Mg4SnSe2Te3 [R3m, No. 160] by PET-OMAD-S (machine-learned potential) -> elastic constant C44 35.28 GPa, Poisson's ratio (Hill average) 0.260, longitudinal speed of sound in a polycrystal 4.225 km/s, transverse speed of sound in a polycrystal 2.406 km/s, elastic Debye temperature 274.2 K
Hf7Rh6 [R-3m, No. 166] by MS-B86bl -> density of states within about 0.4 eV of the Fermi level 0.786 states/eV per atom
Ag3HfF7 [R3m, No. 160] by PET-MAD-S 1.6 (machine-learned potential) -> volume 14 Å³ per atom
ZrCr6Ge6 [P6/mmm], -2.25% uniaxial strain along [0001], other dimensions held by GGA-PBEsol -> density of states within about 0.4 eV of the Fermi level 0.839 states/eV per atom, energy relative to the unstrained cell 9.623 meV/atom, uniaxial stress, positive in tension -10.25 GPa
Nb3Fe2Ni [I4/mmm] by SevenNet-l3i5 (machine-learned potential) -> shear modulus (Hill average) 24.47 GPa, Young's modulus (Hill average) 70.13 GPa, elastic constant C11 228.8 GPa, elastic constant C12 142.6 GPa, elastic constant C13 157.7 GPa, elastic constant C33 203.7 GPa
HfNbCSi [R3m, No. 160] by MACE-MPA-0 (machine-learned potential) -> elastic constant C44 68.12 GPa, Poisson's ratio (Hill average) 0.319, longitudinal speed of sound in a polycrystal 5.354 km/s, transverse speed of sound in a polycrystal 2.761 km/s, elastic Debye temperature 373.4 K
CuZnInSe3 [Cm, No. 8] by HSE06 hybrid DFT -> calculated band gap 0.4 eV
InBiSe2 [Pm, No. 6] by GGA-PBEsol -> density of states within about 0.4 eV of the Fermi level 0.394 states/eV per atom, energy relative to the R3m order with 40% unlike pairs 53.25 meV/atom
MnAuZn6 [P4/mmm, No. 123], ferromagnetic (001) planes stacked antiferromagnetically by GGA-PBEsol -> lattice constant a 3.878 Å, lattice constant c 7.412 Å, density 9.594 g/cm³, mean distance to the nearest neighbour 2.656 Å
TiGeO4 [I-4, No. 82], at the lattice parameters of SiGeO4 by r2SCAN meta-GGA -> bulk modulus 26 GPa
MoWIr6Ge8 [R3, No. 146], at a pressure of 8 GPa by BEEF-vdW -> density of states within about 0.4 eV of the Fermi level 0.488 states/eV per atom
MgHf2C [R3m, No. 160] by RPA@PBEsol (remark: doubtful: it includes the strain energy of another functional's geometry) -> formation energy -0.5 eV per atom
KTlO [C2/m, No. 12], -2.4% axial strain in the [010] direction by PET-OMat-S (machine-learned potential) -> volume 25 Å³ per atom; vs observed: unstrained KTlO (C2/m): volume = 23.41 Å³/atom (diffraction)
PbCuPt2O6 [Cmmm, No. 65], at the lattice parameters of PbPdPt2O6 by mTASK (remark: doubtful: the average over energy may be far from the value at the Fermi level itself, and can even change the other way) -> density of states within about 0.2 eV of the Fermi level 0.577 states/eV per atom
BaNbAs2O8 [P-3m1] by MACE-MPA-0 (machine-learned potential) -> volume 17 Å³ per atom
Sc2Ti3N4 [P-3m1, No. 164], (0001) in-plane biaxial strain of +2% by optPBE-vdW -> volume 12 Å³ per atom
Mo2Al3 [I4/mmm, No. 139], (001) in-plane biaxial strain of +2.4%, no out-of-plane cell relaxation by AM05 -> density of states within about 0.2 eV of the Fermi level 0.521 states/eV per atom
Co3N [P6_322, No. 182], (11-20) in-plane biaxial strain of -1.5% by HSE06 hybrid DFT -> magnetic moment 1.0 μB per atom
MgZn2 [C2/c, No. 15], (001) in-plane biaxial strain of +1% by WC -> volume 16 Å³ per atom; vs observed: unstrained MgZn2 (P63/mmc): volume = 16.23 Å³/atom (diffraction)
MnFe5In4 [P4/mmm, No. 123] by HSE12 -> density of states within about 0.2 eV of the Fermi level 0.287 states/eV per atom, spin polarisation near the Fermi level -34.41 %, largest spin moment on one atom 3.756 μB
CsSrBi [P4/nmm, No. 129] by GGA-PBEsol -> elastic constant C33 24.51 GPa, elastic constant C44 4.84 GPa, median energy of the optical transitions 2.935 eV, Poisson's ratio (Hill average) 0.287, longitudinal speed of sound in a polycrystal 2.238 km/s, transverse speed of sound in a polycrystal 1.224 km/s
In5Ga3As8 [C2/m, No. 12], at the lattice parameters of In5Ga3Sb8 by r2SCAN+rVV10 -> density of states within about 0.4 eV of the Fermi level 0.414 states/eV per atom
Ta2RuCo3Ni2 [Cmmm, No. 65] by GGA-PBEsol -> density of states within about 0.2 eV of the Fermi level 0.764 states/eV per atom, spin polarisation near the Fermi level -16.89 %, shear modulus (Hill average) 132.2 GPa, Young's modulus (Hill average) 339.2 GPa, largest spin moment on one atom 0.572 μB, Poisson's ratio (Hill average) 0.283
beta-Ga2Se3 [Cc], +0.5% uniaxial strain along [010] by r2SCAN meta-GGA -> volume 25 Å³ per atom; vs observed: unstrained Ga2Se3 (Cc): volume = 24.56 Å³/atom (diffraction)